First-principles data

## AlBNAs (space group P-6m2, No. 187)
LDA results
CBM effective mass: 0.24 m₀

## η2-CuAl
LDA results
minimum first-shell coordination distance d_min of Al: 2.354 Å
distance from Al to its farthest first-shell neighbor: 3.026 Å

## β-Zn2V2O7 (space group C2/m), -2.4% uniaxial strain along [100]
GW (G0W0 from PBE) results
calculated direct gap E_g,dir: 3.791 eV

## TaHfC2 (space group Cm, No. 8)
rSCAN results
D(E) averaged from about 0.4 eV below to about 0.4 eV above E_F: 0.242 states/eV per atom

## WHf3O8 (space group C222, No. 21)
r2SCAN results
atomic volume: 13.5 Å^3/atom

## trigonal Te
PBE results
atomic volume: 34.8 Å^3/atom
observed: volume = 33.77 Å³/atom (diffraction)

## TaZrBa2O6 (space group P4/mmm, No. 123)
RPBE results
D(E) averaged from about 0.2 eV below to about 0.2 eV above E_F: 0.200 states/eV per atom

## GaAl2InS6 (space group R3, No. 146), (11-20)-plane biaxial strain: +1.2%
LDA results
lattice parameter along the a axis: 6.183 Å
c: 16.73 Å
mass density: 3.917 g/cm3
nearest-neighbor distance averaged over all atoms: 2.388 Å
minimum first-shell coordination distance d_min of Al: 2.360 Å
distance from Al to its farthest first-shell neighbor: 2.482 Å

## Mo2W2SeTe7 (space group P3m1, No. 156), (0001)-plane biaxial strain: -1%
optB88-vdW results
remark: doubtful
CBM effective mass: 0.71 m₀

## Ga3AlSb4 (space group R3m)
LDA results
remark: doubtful: the gap is so narrow that the bands may be inverted
reciprocal of the direction-averaged inverse hole effective mass: 0.047 m₀

## double perovskite NbScBa2O6 (space group Fm-3m, No. 225), (001) biaxial strain, ε_∥ = +1.6%, ε_⊥ = 0
PBEsol results
low-frequency dielectric constant: 80.5
observed: unstrained NbScBa2O6 (phase not stated): static permittivity = 35.7 (ceramic, microwave)

## cubic SrTiO3 (space group Pm-3m), -1% biaxial strain in the (001) plane
PBE results
elastic strain energy: 2.955 meV atom⁻¹
half-trace of the in-plane stress tensor (compression negative): -3.683 GPa

## GaP, at 4 gigapascals
PBEsol results
atomic volume: 19.5 Å^3/atom
observed: GaP (F-43m) at ambient pressure: volume = 20.24 Å³/atom (diffraction)

## Zr2Hf2Si3Ge (space group Pm, No. 6), (001)-plane biaxial strain: +2.4%
PBEsol results
calculated energy gap: 0.00 eV

## ordered Al0.25Ga0.75Bi (space group P-43m, No. 215)
PBEsol results
mass density: 6.994 g/cm3
nearest-neighbor distance averaged over all atoms: 2.743 Å
lattice parameter along the a axis: 6.337 Å
⟨d⟩ from the Bi site to its 4 NNs: 2.744 Å

## CuSb2GaTe5 (space group P3m1, No. 156), (0001)-plane biaxial strain: +2.4%
PBE+D3(BJ) results
remark: doubtful
elastic strain energy: 6.604 meV atom⁻¹

## Na6AsPSe8 (space group P-4, No. 81), (001)-plane biaxial strain: +1.5%
PBE results
atomic volume: 25.9 Å^3/atom

## Fe3Li3TeO8 (space group R-3m, No. 166)
PBEsol results
remark: doubtful
D(E) averaged from about 0.4 eV below to about 0.4 eV above E_F: 0.398 states/eV per atom
spin polarization near the Fermi level: -86.27 %

## Zn2AsBr (space group P3m1, No. 156)
LDA results
elastic stiffness constant C44: 7.06 GPa
Voigt-Reuss-Hill Poisson ratio ν_VRH: 0.368
longitudinal wave speed c_L in a polycrystal: 3.416 km/s
v_t (polycrystal): 1.562 km/s
Debye temperature from elastic wave velocities: 181.7 K

## SrGaGeH (space group P3m1), -2% biaxial strain in the (10-10) plane
PET-OMat-S+D3(BJ) (machine-learned potential) results
frequency of the lowest Γ-point optical mode (negative values denote imaginary frequencies): 130.4 cm^-1

## Co3Fe (space group P-3m1, No. 164), ordered P-3m1 structure with 25% unlike-atom pairs
PBE results
mass density: 8.695 g/cm3
nearest-neighbor distance averaged over all atoms: 2.472 Å
lattice parameter along the a axis: 2.494 Å
c: 16.49 Å

## Al5InGa2Sb2As6 (space group Pm)
PET-MAD-S 1.6 (machine-learned potential) results
polycrystalline shear modulus in the Voigt-Reuss-Hill approximation: 34.56 GPa
modulus of elasticity (Hill average): 87.20 GPa
Voigt-Reuss-Hill Poisson ratio ν_VRH: 0.261
Vickers hardness (empirical model): 5.219 GPa
longitudinal wave speed c_L in a polycrystal: 4.886 km/s
v_t (polycrystal): 2.777 km/s

## PtGeO2 (space group P4mm)
rev-vdW-DF2 results
lattice parameter along the a axis: 3.925 Å
c: 3.622 Å
mass density: 8.919 g/cm3
nearest-neighbor distance averaged over all atoms: 2.076 Å

## SnO2, atomically thin sheet
HSE06@PBE results
ionization potential (IP): 9.66 eV